First-principles data

r2SCAN run on LiCuGa₂ (space group Fm-3m) finished: atomic volume = 13.7 A^3/atom
r2SCAN run on TiGeSi₄O₁₂ (space group I-4) finished: atomic volume = 20.3 A^3/atom
r2SCAN+U run on CuNi(BO₃)F (space group Pna2₁) finished: enthalpy of formation = -1.80 eV atom⁻¹
HSE06 run on Li4BiS2Br3 (space group P3m1) finished: calculated Eg^dir = 2.52 eV
r2SCAN run on YAsO₃ (space group Pnma) finished: density ρ = 5.09 g/cc, energy relative to competing phases = 73 meV/atom, crystal binding energy relative to isolated atoms = 5.69 eV atom⁻¹
the Bethe-Salpeter equation (on r2SCAN's bands, from G0W0's gap) run on Ba₂MgMoO₆ (space group Fm-3m), gap: G0W0 finished: calculated optical gap (first bright exciton, based on the G₀W₀ band gap) = 3.46 eV
HSEsol run on Au20Te3S7 (space group P1) finished: atomic volume = 25.6 A^3/atom
r2SCAN run on RbGe₂ (space group P6₃/mmc) finished: density ρ = 4.35 g/cc, energy relative to competing phases = 61 meV/atom, crystal binding energy relative to isolated atoms = 2.96 eV atom⁻¹, N(EF) = 0.38 per eV per atom
r2SCAN+U run on KFe(SeO₄)₂ (space group C2/m) finished: largest atomic magnetic moment = 4.03 Bohr magnetons, saturation magnetisation μ_0M_s = 0.00 T, energy advantage of parallel spin alignment over the best alternative arrangement = -9 meV per magnetic atom
HSE06 run on thallium(III) oxyfluoride (space group P6₃mc) finished: calculated Eg^dir = 1.46 eV
r2SCAN+U run on Y₂BeNiO₆ (space group Fm-3m) finished: atomic volume = 9.4 A^3/atom
r2SCAN+D4 run on ordered GeSe₀.₅S₀.₅ (space group Pm) finished: density ρ = 4.60 g/cc, energy relative to competing phases = 43 meV/atom
r2SCAN+U+rVV10 run on Rb₃FeCl₅ (space group Cmcm) finished: largest atomic magnetic moment = 3.54 Bohr magnetons, saturation magnetisation μ_0M_s = 0.00 T, energy advantage of parallel spin alignment over the best alternative arrangement = -4 meV per magnetic atom
r2SCAN+rVV10 run on CsMn₂CuSb₂ (space group I4mm) finished: largest atomic magnetic moment = 3.83 Bohr magnetons, saturation magnetisation μ_0M_s = 0.00 T, absolute DOS spin polarization at EF = 0.0 %, energy advantage of parallel spin alignment over the best alternative arrangement = -142.3 meV per magnetic atom
r2SCAN run on CaLu₂HfO₆ (space group P-1) finished: enthalpy of formation = -3.71 eV atom⁻¹
r2SCAN run on LiCeRu (space group Pnma) finished: atomic volume = 19.6 A^3/atom
HSE06+D3 run on TlPH₄I₄ (space group I4₁/a) finished: magnetic moment per atom = 0.00 Bohr magnetons per atom
r2SCAN+rVV10 run on disilicon tritelluride (space group C2/m) finished: enthalpy of formation = -0.07 eV atom⁻¹ [measured: Si2Te3 (P-31c): formation enthalpy -18.3 kcal/mol, or -0.159 eV/atom (mass spectrometry of vapour)]
PBE run on LiCr(CN2)2 (space group Pnnm) finished: enthalpy of formation = -0.28 eV atom⁻¹
HSE06 run on Tl2HgF4 (space group P4/mmm) finished: calculated energy band gap = 2.70 eV
PBEsol+DMFT at 600 K with a fixed double counting, paramagnetic run on LuMn2 (space group Cmcm), double counting: fixed, kelvin: 600 finished: paramagnetic DMFT band gap = 0.0 eV, max. long-lived local moment mz (DMFT, PM phase) = 3.0 Bohr magnetons, largest equal-time local moment along one axis in DMFT = 3.30 Bohr magnetons
r2SCAN run on K₂BaAu₃Bi₃ (space group P6₃/mcm) finished: enthalpy of formation = -0.54 eV atom⁻¹
r2SCAN+rVV10 run on Cs3MnCl5 (space group I4/mcm) finished: magnetic moment per atom = 0.00 Bohr magnetons per atom
PBE run on A15 Ti₃Pt finished: atomic volume = 16.1 A^3/atom [measured: volume 15.91 Å³/atom (diffraction)]
HSE06 run on vanadium(III) oxide chloride (space group Pmmn) finished: HSE06 band gap reduction on ferromagnetic spin alignment = 0.60 eV, HSE06 band gap Eg for ferromagnetic ordering = 2.43 eV
r2SCAN run on PaTiN₃ (space group Pnma) finished: enthalpy of formation = -1.79 eV atom⁻¹
r2SCAN run on KHgScO₃ (space group P-1) finished: compression modulus = 55 GPa
DD-r2SCANH with spin-orbit coupling run on LiIn₅Se₈ (space group P-42m) finished: Eg^dir − Eg (DD-r2SCANH) = 0.00 eV
PBE run on CePt3Be6 (space group P63/m) finished: magnetic moment per atom = 0.00 Bohr magnetons per atom
PBEsol+DMFT at 600 K with a fixed double counting, paramagnetic run on TiFeAs (space group I4/mmm), double counting: fixed, kelvin: 600 finished: paramagnetic DMFT band gap = 0.0 eV, max. long-lived local moment mz (DMFT, PM phase) = 1.8 Bohr magnetons, largest equal-time local moment along one axis in DMFT = 2.27 Bohr magnetons
r2SCAN run on Ra2YInO5 (space group P4/nmm) finished: atomic volume = 17.9 A^3/atom
r2SCAN+U run on KCrCl2 (space group I4/mcm) finished: atomic volume = 24.2 A^3/atom